First-principles data

With DD-PBE0, we obtain for a neutral aluminum-on-nitrogen antisite defect (site 1 of 3) in AlBGaN₃ [Cc] (36-atom host supercell) (remark: doubtful) a calculated largest E_g near the Fermi energy of 1.762 eV.
Calculations on a tin-on-germanium substitution in As₂Ge₂Te₅ [P-3m1] (x_Sn = 12.5%) with HSE06 yield a calculated largest E_g near the Fermi energy of 0.482 eV and a calculated ε(lowest unoccupied) − ε(highest occupied) of 0.482 eV.
Calculations on a calcium-on-sodium substitution (site 1 of 2) in BiMg₂Na₃O₆ [C2/m] (sublattice concentration 1/12) with HSE06 (remark: doubtful) yield a calculated largest E_g near the Fermi energy of 3.300 eV.
With B3PW91, we obtain for a neutral vacant selenium site (site 2 of 3) in In₄SSe₃ [P-3m1] (48-atom host supercell) a calculated largest E_g near the Fermi energy of 1.411 eV and a calculated ε(lowest unoccupied) − ε(highest occupied) of 1.411 eV.
With r2SCAN+rVV10, we obtain for Cd₂CsP₂Rb [P-3m1] a calculated largest E_g near the Fermi energy of 0.692 eV and a calculated ε(lowest unoccupied) − ε(highest occupied) of 0.692 eV.
Calculations on Al₃C₃Y [P6₃/mmc] with r2SCAN yield a calculated largest E_g near the Fermi energy of 0.218 eV and a calculated ε(lowest unoccupied) − ε(highest occupied) of 0.218 eV.
With HSE12, we obtain for TiO2-II [Pbcn] a calculated largest E_g near the Fermi energy of 4.766 eV and a calculated ε(lowest unoccupied) − ε(highest occupied) of 4.766 eV. In the lab, TiO2 (Pbcn) shows a band gap of 3.18 eV (powder, nanostructure, valence-loss EELS and UV-VIS diffuse reflectance).
Calculations on a sheet of VSe2H with LDA yield a calculated largest E_g near the Fermi energy of 1.471 eV and a calculated ε(lowest unoccupied) − ε(highest occupied) of 1.471 eV.
Calculations on a neutral vacant tellurium site (site 3 of 4) in CdHg₃Te₄ [R3m] (32-atom host supercell) with HISS yield a calculated largest E_g near the Fermi energy of 0.884 eV and a calculated ε(lowest unoccupied) − ε(highest occupied) of 0.884 eV.
With HSE06, we obtain for wurtzite AlN [P63mc] a calculated largest E_g near the Fermi energy of 5.598 eV and a calculated ε(lowest unoccupied) − ε(highest occupied) of 5.598 eV. In the lab, AlN (P63mc) shows a band gap of 6.2 eV (adamantine, 300 K).
Calculations on a rhodium-on-iridium substitution in Ba₃C₃IrN₃ [P6₃/m] (sublattice concentration 1/4) with DD-r2SCANH yield a calculated largest E_g near the Fermi energy of 1.387 eV and a calculated ε(lowest unoccupied) − ε(highest occupied) of 1.387 eV.
With HSE06, we obtain for Na substituting for K in K3B6O10Br [R3m] (1 in 6) a calculated largest E_g near the Fermi energy of 6.541 eV and a calculated ε(lowest unoccupied) − ε(highest occupied) of 6.541 eV.
Calculations on a neutral vacant aluminum site (site 1 of 4) in Al₄As₃P [R3m] (32-atom host supercell) with PBEsol (remark: doubtful) yield a calculated largest E_g near the Fermi energy of 1.097 eV.
With RS-DDH, we obtain for a neutral vacant copper site in CuKS [P6₃/mmc] (24-atom host supercell) a calculated largest E_g near the Fermi energy of 1.600 eV and a calculated ε(lowest unoccupied) − ε(highest occupied) of 0.000 eV.
With HSEsol+SOC, we obtain for NbO₄Zr [C2/m] a calculated largest E_g near the Fermi energy of 2.807 eV.
Calculations on delafossite AlCuO₂ [R-3m] with DD-r2SCANH yield a calculated largest E_g near the Fermi energy of 3.960 eV and a calculated ε(lowest unoccupied) − ε(highest occupied) of 3.960 eV.
With r2SCAN+D3(BJ)-ATM, we obtain for an ultrathin sheet of S₂Se₄Zr₃ a calculated largest E_g near the Fermi energy of 0.956 eV and a calculated ε(lowest unoccupied) − ε(highest occupied) of 0.956 eV.
Calculations on a neutral N vacancy in Y4N2S2Se [C2/m] (27-atom cell) with HSE06 yield a calculated largest E_g near the Fermi energy of 1.699 eV and a calculated ε(lowest unoccupied) − ε(highest occupied) of 0.000 eV.
Calculations on Sb substituting for S (site 1 of 4) in Hg3Zn3S4Se2 [Pmm2] (1 in 8) with HSE06 yield a calculated largest E_g near the Fermi energy of 0.469 eV, a calculated ε(lowest unoccupied) − ε(highest occupied) of 0.000 eV and a largest on-site spin moment of 0.259 Bohr magnetons.
Calculations on an indium-on-silver substitution in AgC₄N₃ [Ima2] (sublattice concentration 1/4) with LC-ωPBE yield a calculated largest E_g near the Fermi energy of 8.679 eV and a calculated ε(lowest unoccupied) − ε(highest occupied) of 8.679 eV.
With BEEF-vdW, we obtain for Se substituting for I (next to 1 Ca and 2 Cd) in CaCdI4 [C2/m] (1 in 24) a calculated largest E_g near the Fermi energy of 1.793 eV and a calculated ε(lowest unoccupied) − ε(highest occupied) of 0.430 eV.
Calculations on an ultrathin sheet of Mo₃S₅Te with HSE06 yield a calculated largest E_g near the Fermi energy of 2.124 eV and a calculated ε(lowest unoccupied) − ε(highest occupied) of 2.124 eV.
Calculations on Cl₇K₄Rb₂SeTl₂ [C2/m] (two solute atoms near each other) with HSE06 yield a calculated largest E_g near the Fermi energy of 3.083 eV, a calculated ε(lowest unoccupied) − ε(highest occupied) of 0.995 eV and a pair interaction energy (negative = attractive) of -0.601 eV.
Calculations on a bismuth-on-sulfur substitution (5-fold site) in AgBaLaS₃ [Cmcm] (sublattice concentration 1/18) with HSE06 (remark: doubtful) yield a calculated largest E_g near the Fermi energy of 0.887 eV and a calculated ε(lowest unoccupied) − ε(highest occupied) of 0.000 eV.